DFT results

According to PBE+D3, Ca2Ge (space group #62) has a V/N of 27 A^3/atom. In experiments on Ca2Ge (P63mc), the volume is 31.39 Å³/atom (diffraction).
At the LAK level, Be2C (space group Fm-3m) shows a V/N of 7 A^3/atom. Experimentally, Be2C (Fm-3m) has a volume of 6.77 Å³/atom (diffraction).
According to OFR2, Au3Hf (space group #59) has a V/N of 18 A^3/atom.
According to r2SCAN+rVV10, As2Mn2Zn (space group #164) has a V/N of 19 A^3/atom. Experiment gives it a volume of 19.13 Å³/atom (diffraction).
At the BLYP level, Rb5Li6B11O22 (space group C2) shows a V/N of 13 A^3/atom. Experimentally, Rb5Li6B11O22 (C2) has a volume of 12.34 Å³/atom (153 K, diffraction).
According to LAK, monoclinic GeP (space group #12) has a V/N of 24 A^3/atom. In experiments on it, the volume is 20.75 Å³/atom (90 K, diffraction).
At the r2SCAN level, LiMgO4V (space group #63) shows a V/N of 11 A^3/atom. Measurements on LiMgO4V (Cmcm) find a volume of 10.80 Å³/atom (293 K, diffraction).
At the RPBE level, hexagonal Ce2O3 shows a V/N of 16 A^3/atom. In experiments on Ce2O3 (P321), the volume is 15.80 Å³/atom (diffraction).
According to PBE+D3, scheelite O4SrW (space group #88) has a V/N of 15 A^3/atom.
At the MACE-MPA-0 (a learned potential that was trained on PBE), at its own relaxed structure and not DFT's level, B19 TiPd (space group Pmma) shows a V/N of 16 A^3/atom. Experiment gives TiPd (Pm-3m) a volume of 16.08 Å³/atom (diffraction).
According to optB88-vdW, rock-salt BaTe (space group #225) has a V/N of 43 A^3/atom. Measurements on it find a volume of 42.62 Å³/atom (diffraction).
According to r2SCAN+rVV10, Ba (space group Im-3m) has a V/N of 63 A^3/atom. As measured, it has a volume of 63.44 Å³/atom (300 K, diffraction).
According to SCAN, Au2Lu (space group #139) has a V/N of 19 A^3/atom.
According to revPBE+D3, CeRh3 (space group #221) has a V/N of 16 A^3/atom. Experimentally, it has a volume of 16.28 Å³/atom (diffraction).
According to HSE06, BaCuFS (space group #129) has a V/N of 19 A^3/atom.
According to RPBE, KTA (AsKO5Ti) has a V/N of 16 A^3/atom. In the lab, it shows a volume of 14.43 Å³/atom (293 K, diffraction).
At the r2SCAN level, antiperovskite Fe4N shows a V/N of 11 A^3/atom. In the lab, Fe4N (P-43m) shows a volume of 10.89 Å³/atom (diffraction).
According to vdW-DF-cx, GdN (space group Fm-3m) has a V/N of 15 A^3/atom. When it is measured, the volume is 15.62 Å³/atom (diffraction).
According to PBE+D3, corundum-type O3Ti2 has a V/N of 10 A^3/atom. Measurements on it find a volume of 10.53 Å³/atom (diffraction).
At the BLYP level, Ge3Nb5 (space group #140) shows a V/N of 18 A^3/atom.
According to PBE, CdCl2-type Cl2Fe has a V/N of 25 A^3/atom. In experiments on it, the volume is 21.91 Å³/atom (diffraction).
At the PBE+D3 level, brown phase BaCuNd2O5 shows a V/N of 15 A^3/atom. As measured, BaCuNd2O5 (P4/mbm) has a volume of 14.52 Å³/atom (diffraction).
At the HSE06+D3 level, cubic Y2O3 (space group Ia-3) shows a V/N of 14 A^3/atom. Experimentally, it has a volume of 14.89 Å³/atom (diffraction).
According to optB88-vdW, Mn2Al3Si3O11(OH)3 (space group P21/m) has a V/N of 9 A^3/atom. In the lab, it shows a volume of 9.33 Å³/atom (diffraction).